Crystal; Space group; Case; Theory; Remark; Result; measured
Sn2Si4C5Ge; Cm; -; PET-OMat-S (machine-learned potential); -; bulk modulus 144 GPa; -
W2SSe3; P2/m; nanosheet, 1 layer; DFT (r2SCAN); doubtful; ionization energy 5.6 eV; -
LiPd; P-6m2; -; PET-OMat-S (machine-learned potential); -; volume 14 Å³/atom; volume 13.70 Å³/atom (diffraction)
corundum (Al2O3); -; neutral missing Al atom, 40-atom cell; LAK; -; "net spin moment of the cell 3 μB; largest spin moment on one atom 0.437 μB"; -
GaNi2Al; Fm-3m; neutral missing Ga atom, 32-atom cell, from the pure elements; TPSS; doubtful: it includes the strain energy of another functional's geometry; defect formation energy 2.4 eV; -
NaLiO4 (110); P2/m; 10.2 Å film; DFT (PBEsol); -; surface energy 0.2 J/m2; -
Na2MnN2; P-3m1; -; DFT (r2SCAN); -; net moment 0.5 μB/atom; -
Zn6Ga2AlBN8; P1; -; DFT (PBEsol); -; mean electron mass 0.25 m_e; -